First-principles data

YPt2B (I-42d) by DFT (PBE) => E_form -0.7 eV/atom
CsCrICl2 (Fmmm, orthorhombic) by r2SCAN+rVV10 => E_form -1.6 eV/atom
Sr3Fe2O4F4 (Imm2, orthorhombic) by r2SCAN+U => E_form -3.0 eV/atom
CeCoIn5 (P4/mmm, tetragonal) by DFT (PBE) => E_form -0.3 eV/atom
PbBi2Se4 (R-3m, rhombohedral) by rev-vdW-DF2 => E_form -0.4 eV/atom
ScFeH4 (Cmcm, orthorhombic) by r2SCAN meta-GGA => E_form -0.4 eV/atom
Si3(NH3)Cl11N (P1, triclinic) by r2SCAN+D4 => E_form -1.1 eV/atom
Ba5CdPb3 (P63/mcm, hexagonal) by r2SCAN meta-GGA => E_form -0.6 eV/atom
BaClF (P63/mmc) by r2SCAN0 => E_form -3.6 eV/atom
RhNbO4 (Cmcm) by r2SCAN meta-GGA => E_form -2.0 eV/atom
Fe3TiS4 (P-43m, cubic) by r2SCAN meta-GGA => E_form -0.8 eV/atom
CsCo2H4 (F-43m, cubic) by r2SCAN meta-GGA => E_form 0.2 eV/atom
Ag2BeCl4 (I-42m) by r2SCAN+rVV10 => E_form -1.1 eV/atom
Ba3MnFe2O9 (P-6m2, hexagonal) by r2SCAN meta-GGA => E_form -2.4 eV/atom
LaAu2Ge2 (I4/mmm) by r2SCAN meta-GGA => E_form -0.6 eV/atom
Eu2Ti2O7 (C2/m, monoclinic) by r2SCAN meta-GGA => E_form -3.3 eV/atom [experiment: Eu2Ti2O7 (Fd-3m): formation enthalpy = -3647 kJ/mol (powder, 298.15 K, oxide melt solution calorimetry)]
LiPtSn4 (I4/mcm, tetragonal) by r2SCAN meta-GGA => E_form -0.3 eV/atom
Cs5Y3Cr2S10 (P-3m1) by r2SCAN+rVV10 => E_form -1.8 eV/atom
CsCoFeO4 (I-4) by r2SCAN meta-GGA => E_form -1.3 eV/atom
Sc3Mg2NiPb3 (P63/mcm, hexagonal) by r2SCAN meta-GGA => E_form -0.4 eV/atom
MgNiO2 (P4/mmm, tetragonal) by r2SCAN+rVV10 => E_form -2.1 eV/atom
Zn2FeWO6 (P1) by r2SCAN+U => E_form -1.8 eV/atom
HgSb2Se4 (C2/m, monoclinic) by r2SCAN+rVV10 => E_form -0.3 eV/atom
LiCd2AlS4 (I-42m, tetragonal) by HSEsol => E_form -1.1 eV/atom
Ca6Ni16P7 (Fm-3m, cubic) by r2SCAN meta-GGA => E_form -0.5 eV/atom
Mn3WO6 (R3, rhombohedral) by r2SCAN meta-GGA => E_form -2.1 eV/atom
BaTe2Cl (Cmcm, orthorhombic) by optB86b-vdW => E_form -1.5 eV/atom
PbFCl-type calcium hydride bromide by DFT (PBE) => E_form -1.3 eV/atom
K2BaS2 (P-3m1, trigonal) by r2SCAN meta-GGA => E_form -1.7 eV/atom
TlRhTeBr2 (C2/m, monoclinic) by r2SCAN+rVV10 => E_form -0.7 eV/atom
LiBaRhF6 (F-43m) by r2SCAN meta-GGA => E_form -2.9 eV/atom
Al3C2N3 (Cm, monoclinic) by DFT (PBE) => E_form -0.4 eV/atom